First-principles data

At the HSE06 level, CrCu2Se4 in I-42m ([001] axis strained uniaxially by -1%) shows a calculated band gap of 0.89 eV.
According to r2SCAN, r-Al2Ti (+0.75% biaxial strain parallel to (001)) has a calculated band gap of 0.00 eV.
According to rMS-RPBEl, IrRu3 in Pm-3m has a calculated band gap of 0.00 eV.
According to r2SCAN, Sr4Sc2C in I41/amd has a calculated band gap of 0.00 eV.
At the HLE17 level, cubic perovskite SrFeO3 in Pm-3m (-1% biaxial strain in the (001) plane) shows a calculated band gap of 0.00 eV. In the lab, SrFeO3 (Pm-3m) shows a band gap of 0.0 eV (film, ellipsometry).
At the DD-r2SCANH level, alpha-KrF2 in I4/mmm (at 1 GPa) shows a calculated band gap of 8.01 eV.
At the r2SCAN level, IrTiZr in Imma (-1% biaxial strain parallel to (001)) shows a calculated band gap of 0.00 eV.
At the LDA level, pyrite-type PbO2 ([111] axis strained uniaxially by +1%) shows a calculated band gap of 0.00 eV. Measurements on unstrained PbO2 (β, P42/mnm) find an optical gap of 1.7 eV.
At the SCAN level, Mo4CrSi3 in I4/mcm shows a calculated band gap of 0.00 eV.
According to HSE12s, VSiC2 in P3m1 has a calculated band gap of 0.00 eV.
At the r2SCAN+rVV10 level, Ti2TaV3C4 in P-3m1 (at 12 GPa) shows a calculated band gap of 0.00 eV.
According to v2-sregTM, Na2ScBiSe2S2 in P2/m has a calculated band gap of 1.72 eV.